tetragonal perovskite SRO (space group I4/mcm), P = 1.5 GPa / HSE / largest atomic spin magnetic moment 1.438 Bohr magnetons [measured: SrRuO3 (Pnma) at ambient pressure: ordered moment = 1.4 μB (for Ru, neutron powder diffraction)]
alpha-O (space group C2/m), -4.5% biaxial strain in the (100) plane / LDA / largest atomic spin magnetic moment 0.805 Bohr magnetons / ΔE vs. the undeformed cell 2.912 meV/atom / avg. in-plane stress (+ = tension) -0.836 GPa
CsTmS2 (space group P63/mmc) / r²SCAN / largest atomic spin magnetic moment 1.886 Bohr magnetons
Ba2OsP2 (space group I4/mmm), at 2 GPa / GGA-PBEsol / largest atomic spin magnetic moment 0.260 Bohr magnetons